formula  symmetry  case  method  remark  result  experiment
TaReS2Te2  P-6m2  -  revPBE  -  density of states within about 0.2 eV of the Fermi level 1.042 states/eV per atom  -
In4GaSb5 (indium gallium antimonide)  R3m  +0.5% strain applied along the [11-20] axis  PET-OMAD-S (machine-learned potential)  -  volume 33.5 Å³/atom  -
MgCd3Zn4O8  Cm  -  RPBE  doubtful: it includes the strain energy of another functional's geometry  formation energy -1.34 eV/atom  -
PdZnP4 (palladium zinc phosphide)  Pc  -1% strain applied along the [001] axis  PBEsol  -  lattice constant a 5.947 Å; lattice constant b 4.860 Å; lattice constant c 7.487 Å; density 4.928 g/cm³; mean distance to the nearest neighbour 2.248 Å; shortest distance from P to its first shell of neighbours 2.204 Å  -
Zr2Br3Cl5  P1  -1% biaxial strain in the (001) plane  LDA  -  calculated smallest direct gap 2.968 eV  -
cubic SrTiO3  Pm-3m  +1% uniaxial strain along [111]  LDA  doubtful  lowest optical phonon at the zone centre (negative if imaginary) -72.25 cm⁻¹  -
Co2Ni3Si10 (cobalt nickel silicide)  Immm  -1% isotropic strain within the (001) plane  PBEsol  -  longest distance from Ni to its first shell of neighbours 2.357 Å; strain normal to the (001) plane 0.712 %  -
CsLiZnF4 (cesium lithium zinc fluoride)  P4/mmm  -  r2SCAN+rVV10  -  volume 15.8 Å³/atom  -
BiInO2S  I4mm  -  r2SCAN  doubtful  hole mass (harmonic mean over directions) 0.989 m_e  -
hexagonal ZnS  -  from an initial WZ structure  PBE  without LO-TO splitting  highest zone-center phonon 322 cm-1  ZnS (F-43m): highest zone-centre phonon = 277 cm⁻¹ (Raman scattering at room temperature)
RuPd2NiSi2 (ruthenium palladium nickel silicide)  P3m1  -  PET-OMat-S (machine-learned potential)  -  formation energy -0.41 eV/atom  -
YScTaNbO8  P2  -1.2% uniaxial strain along [001]  r2SCAN  -  calculated band gap 4.14 eV  -
MgCdZn2O4 (magnesium cadmium zinc oxide)  Cm  -2% isotropic strain within the (001) plane  PBE  -  calculated smallest direct gap 0.788 eV  -
Be2NiZnAl2  Pm  at 12 GPa  PBE  -  density of states within about 0.4 eV of the Fermi level 0.304 states/eV per atom  -
Zr3HfO8 (zirconium hafnium oxide)  P4/mmm  pressurized to 1.5 GPa  rev-vdW-DF2  -  calculated smallest direct gap 3.494 eV  -
NaCl-type BAs  -  -  LDA  -  density of states within about 0.2 eV of the Fermi level 0.397 states/eV per atom; mean Fermi velocity 12.21 10⁵ m/s  -
CdZn3Se4 (cadmium zinc selenide)  Pmm2  +3.6% isotropic strain within the (100) plane  SevenNet-0 (machine-learned potential)  -  volume 26.1 Å³/atom  -
In2Ga2AlN5 (indium gallium aluminum nitride)  C2221  -1% strain applied along the [010] axis  PBE  -  energy relative to the unstrained cell 0.544 meV/atom; uniaxial stress, positive in tension -1.256 GPa  -
NiPS3  C2/m  +3% biaxial strain parallel to (001), zero out-of-plane strain  PBE+D3(BJ)  -  magnetic moment 0.00 μB/atom  -
Ge2STe  Cm  -  HSE06@PBE  -  calculated band gap 0.80 eV  -
antifluorite Li2Te  Fm-3m  pressurized to 1.5 GPa  r2SCAN  -  hole mass (harmonic mean over directions) 0.480 m_e  -
RuCoSi2 (ruthenium cobalt silicide)  P21  -2% isotropic strain within the (001) plane  PBEsol  -  calculated band gap 0.00 eV  -
Ta2Co12P7  P-6  -  WC  doubtful: the average over energy may be far from the value at the Fermi level itself, and can even change the other way  spin polarisation near the Fermi level -13.09 %  -
TiMoN2 (titanium molybdenum nitride)  P-6m2  -1% isotropic strain within the (10-10) plane  optB88-vdW  -  density of states within about 0.2 eV of the Fermi level 0.358 states/eV per atom; mean Fermi velocity 2.111 10⁵ m/s  -
MoSSe  -  2D slab  CHGNet 0.3.0 (machine-learned potential)  -  lowest optical phonon at the zone centre (negative if imaginary) 113.6 cm⁻¹  -
GeSi2C3  P3m1  -  PET-OMAD-S (machine-learned potential)  doubtful: it includes the strain energy of another functional's geometry  formation energy 0.52 eV/atom  -
TiO2(B)  C2/m  -  PET-OMat-S (machine-learned potential)  -  volume 12.2 Å³/atom  TiO2 (P42/mnm): volume = 10.41 Å³/atom (diffraction)
IrVO3 (iridium vanadium oxide)  R3c  -  PBE  not the ground state  largest spin moment on one atom 1.421 μB  -
MgCdTe2  R3m  -0.75% biaxial strain in the (0001) plane  HSE06  -  calculated smallest direct gap 2.198 eV  -
PdNiZn2 intermetallic  P4/mmm  +1.6% strain applied along the [110] axis  PBE  -  density of states within about 0.2 eV of the Fermi level 0.388 states/eV per atom; mean Fermi velocity 6.158 10⁵ m/s; energy relative to the unstrained cell 1.423 meV/atom; uniaxial stress, positive in tension 2.421 GPa  -
Zr5CN4  R-3m  -  PET-OMat-S (machine-learned potential)  -  elastic constant C44 153.9 GPa; Poisson's ratio (Hill average) 0.254; longitudinal speed of sound in a polycrystal 7.658 km/s; transverse speed of sound in a polycrystal 4.399 km/s; elastic Debye temperature 629.6 K  -
Hf5S2Se8  P-3m1  +1.5% isotropic strain within the (0001) plane  PBE+D3(BJ)  -  energy relative to the unstrained cell 4.627 meV/atom; mean in-plane stress, positive in tension 2.095 GPa  -